First-principles data

Cu3RuF7 (Cm) was studied in SevenNet-l3i5 (machine-learned potential), where its Hill-averaged shear modulus G_H equals 12.69 GPa, its isotropic Young's modulus in the Voigt–Reuss–Hill (VRH) scheme equals 30.84 GPa, its ν_H equals 0.215, its longitudinal wave velocity of the polycrystalline aggregate equals 2.656 km s⁻¹, its aggregate shear-wave velocity V_S equals 1.600 km s⁻¹ and its Debye temperature from elastic constants equals 224.4 K.
Within PET-OMat-S (machine-learned potential), Fe3Al4 (C2/m) (remark: doubtful: it relaxed to a cell whose proportions differ from the given one's by over 8%) is found to have a Hill-averaged shear modulus G_H of 56.49 GPa, an isotropic Young's modulus in the Voigt–Reuss–Hill (VRH) scheme of 147.1 GPa, a maximum zone-centre vibrational frequency of the computational cell of 395.5 cm^-1, a ν_H of 0.302, a longitudinal wave velocity of the polycrystalline aggregate of 6.394 km s⁻¹ and an aggregate shear-wave velocity V_S of 3.404 km s⁻¹.
AgInTe2 (Amm2) was studied in SevenNet-l3i5 (machine-learned potential), where its Hill-averaged shear modulus G_H equals 8.99 GPa, its isotropic Young's modulus in the Voigt–Reuss–Hill (VRH) scheme equals 24.75 GPa, its ν_H equals 0.377, its longitudinal wave velocity of the polycrystalline aggregate equals 2.845 km s⁻¹, its aggregate shear-wave velocity V_S equals 1.264 km s⁻¹ and its Debye temperature from elastic constants equals 129.5 K. Experimentally, AgInTe2 (I-42d) has a longitudinal speed of sound of 3.12 km/s (at room temperature, by ultrasonic pulse-echo, on a polycrystal), a transverse speed of sound of 1.5 km/s (at room temperature, by ultrasonic pulse-echo, on a polycrystal) and a Debye temperature of 155.9 K (extrapolated to 0 K).
Mo3Co3Al2 (R32) was studied in EAM (force field), where its Hill-averaged shear modulus G_H equals 50.19 GPa, its isotropic Young's modulus in the Voigt–Reuss–Hill (VRH) scheme equals 134.4 GPa, its c11 equals 218.4 GPa, its c12 equals 110.7 GPa, its c13 equals 106.5 GPa and its c33 equals 178.0 GPa.
InBi2S4 (Pbam) was studied in MACE-MPA-0 (machine-learned potential) (remark: doubtful: it relaxed to a cell whose proportions differ from the given one's by over 8%), where its Hill-averaged shear modulus G_H equals 8.23 GPa, its isotropic Young's modulus in the Voigt–Reuss–Hill (VRH) scheme equals 19.70 GPa, its ν_H equals 0.197, its longitudinal wave velocity of the polycrystalline aggregate equals 1.932 km s⁻¹, its aggregate shear-wave velocity V_S equals 1.187 km s⁻¹ and its Debye temperature from elastic constants equals 130.2 K.
In2GaBSb4 (I-42m) was studied in PET-OMAD-S (machine-learned potential), where its Hill-averaged shear modulus G_H equals 25.52 GPa, its isotropic Young's modulus in the Voigt–Reuss–Hill (VRH) scheme equals 66.08 GPa, its c11 equals 73.62 GPa, its c12 equals 41.48 GPa, its c13 equals 42.80 GPa and its c33 equals 82.49 GPa.
Within PET-MAD-S 1.6 (machine-learned potential), Mg2HgSe3 (C2/m) is found to have a Hill-averaged shear modulus G_H of 27.98 GPa, an isotropic Young's modulus in the Voigt–Reuss–Hill (VRH) scheme of 72.86 GPa, a ν_H of 0.302, a longitudinal wave velocity of the polycrystalline aggregate of 4.006 km s⁻¹, an aggregate shear-wave velocity V_S of 2.133 km s⁻¹ and a Debye temperature from elastic constants of 253.7 K.
PdS2Br6 (P-1) was studied in r2SCAN+D3(BJ), where its Hill-averaged shear modulus G_H equals 5.83 GPa, its isotropic Young's modulus in the Voigt–Reuss–Hill (VRH) scheme equals 15.38 GPa and its ν_H equals 0.319.
In3GaAl2N6 (Cm) was studied in PET-MAD-S 1.6 (machine-learned potential), where its Hill-averaged shear modulus G_H equals 83.95 GPa, its isotropic Young's modulus in the Voigt–Reuss–Hill (VRH) scheme equals 215.7 GPa, its maximum zone-centre vibrational frequency of the computational cell equals 719.2 cm^-1, its E − E(Pm order, 50% unlike pairs) equals 0.266 meV per atom, its ν_H equals 0.285 and its empirical Vickers hardness estimate equals 12.68 GPa.
Ti4PtCu3 (Pmm2) was studied in PET-OMat-S (machine-learned potential), where its Hill-averaged shear modulus G_H equals 62.27 GPa, its isotropic Young's modulus in the Voigt–Reuss–Hill (VRH) scheme equals 162.0 GPa, its ν_H equals 0.301, its longitudinal wave velocity of the polycrystalline aggregate equals 5.189 km s⁻¹, its aggregate shear-wave velocity V_S equals 2.771 km s⁻¹ and its Debye temperature from elastic constants equals 375.6 K.
FeRhPtNi (Pmmm) was studied in SevenNet-0 (machine-learned potential), where its Hill-averaged shear modulus G_H equals 76.00 GPa, its isotropic Young's modulus in the Voigt–Reuss–Hill (VRH) scheme equals 196.4 GPa, its ν_H equals 0.292, its longitudinal wave velocity of the polycrystalline aggregate equals 4.455 km s⁻¹, its aggregate shear-wave velocity V_S equals 2.413 km s⁻¹ and its Debye temperature from elastic constants equals 339.9 K.
Within PET-OMat-S (machine-learned potential), La3Ag3Sb4 (I-43d) is found to have a Hill-averaged shear modulus G_H of 33.69 GPa, an isotropic Young's modulus in the Voigt–Reuss–Hill (VRH) scheme of 85.94 GPa, a c11 of 105.0 GPa, a c12 of 43.13 GPa, a c44 of 35.65 GPa and a ν_H of 0.275.
HfTi3P2 (I4mm) was studied in PET-OMat-S (machine-learned potential), where its Hill-averaged shear modulus G_H equals 87.72 GPa, its isotropic Young's modulus in the Voigt–Reuss–Hill (VRH) scheme equals 220.1 GPa, its c11 equals 236.1 GPa, its c12 equals 117.3 GPa, its c13 equals 85.60 GPa and its c33 equals 295.1 GPa.
Within PET-MAD-S 1.6 (machine-learned potential), Zr3MoC4 (I4/mmm) is found to have a Hill-averaged shear modulus G_H of 136.5 GPa, an isotropic Young's modulus in the Voigt–Reuss–Hill (VRH) scheme of 342.7 GPa, a c11 of 485.9 GPa, a c12 of 116.5 GPa, a c13 of 97.23 GPa and a c33 of 507.6 GPa.
Within SevenNet-l3i5 (machine-learned potential), W2CoPt2Si4 (P3m1) is found to have a Hill-averaged shear modulus G_H of 24.56 GPa, an isotropic Young's modulus in the Voigt–Reuss–Hill (VRH) scheme of 70.43 GPa, a c11 of 199.3 GPa, a c12 of 155.0 GPa, a c13 of 169.0 GPa and a c33 of 234.1 GPa.
Within SevenNet-0+D3(BJ) (machine-learned potential), Cs2Ag2ZrSe4 (C222) is found to have a Hill-averaged shear modulus G_H of 10.60 GPa, an isotropic Young's modulus in the Voigt–Reuss–Hill (VRH) scheme of 27.55 GPa, a ν_H of 0.300, a longitudinal wave velocity of the polycrystalline aggregate of 2.654 km s⁻¹, an aggregate shear-wave velocity V_S of 1.419 km s⁻¹ and a Debye temperature from elastic constants of 150.0 K.
SiAs (R3m) was studied in LDA, where its Hill-averaged shear modulus G_H equals 27.72 GPa, its isotropic Young's modulus in the Voigt–Reuss–Hill (VRH) scheme equals 67.20 GPa, its c11 equals 148.8 GPa, its c12 equals 35.43 GPa and its c13 equals 15.83 GPa.
Ti2S (P63/mmc) was studied in PET-MAD-S 1.6 (machine-learned potential), where its Hill-averaged shear modulus G_H equals 74.13 GPa, its isotropic Young's modulus in the Voigt–Reuss–Hill (VRH) scheme equals 185.8 GPa, its c11 equals 199.6 GPa, its c12 equals 66.11 GPa, its c13 equals 89.39 GPa and its c33 equals 252.2 GPa.
Cs2RbVOF5 (I4mm) was studied in PET-OMat-S (machine-learned potential), where its Hill-averaged shear modulus G_H equals 14.39 GPa, its isotropic Young's modulus in the Voigt–Reuss–Hill (VRH) scheme equals 37.41 GPa, its c11 equals 50.63 GPa, its c12 equals 27.56 GPa, its c13 equals 16.25 GPa and its c33 equals 59.12 GPa.
Zr2Ti2Si3 (C2/m) was studied in PET-OMat-S (machine-learned potential), where its Hill-averaged shear modulus G_H equals 74.53 GPa, its isotropic Young's modulus in the Voigt–Reuss–Hill (VRH) scheme equals 187.2 GPa, its ν_H equals 0.256, its longitudinal wave velocity of the polycrystalline aggregate equals 6.706 km s⁻¹, its aggregate shear-wave velocity V_S equals 3.841 km s⁻¹ and its Debye temperature from elastic constants equals 493.9 K.
Within GGA-PBEsol, CsIF6 (R-3m) is found to have a Hill-averaged shear modulus G_H of 3.11 GPa, an isotropic Young's modulus in the Voigt–Reuss–Hill (VRH) scheme of 8.46 GPa, a c11 of 16.02 GPa, a c12 of 7.33 GPa, a c13 of 6.50 GPa and a c33 of 17.77 GPa.
MnCo7 (Fm-3m) was studied in SevenNet-l3i5 (machine-learned potential), where its Hill-averaged shear modulus G_H equals 89.13 GPa, its isotropic Young's modulus in the Voigt–Reuss–Hill (VRH) scheme equals 223.8 GPa, its c11 equals 201.4 GPa, its c12 equals 128.3 GPa, its c44 equals 159.5 GPa and its ν_H equals 0.256.
Within PET-OMat-S (machine-learned potential), TiW2Mo3Co7 (R3m) is found to have a Hill-averaged shear modulus G_H of 104.6 GPa, an isotropic Young's modulus in the Voigt–Reuss–Hill (VRH) scheme of 270.8 GPa, a c11 of 386.9 GPa, a c12 of 160.0 GPa, a c13 of 124.6 GPa and a c33 of 384.7 GPa.
TbCo4Au (F-43m) was studied in PET-OMat-S (machine-learned potential), where its Hill-averaged shear modulus G_H equals 48.68 GPa, its isotropic Young's modulus in the Voigt–Reuss–Hill (VRH) scheme equals 130.5 GPa, its c11 equals 195.8 GPa, its c12 equals 106.6 GPa, its c44 equals 51.62 GPa and its ν_H equals 0.341.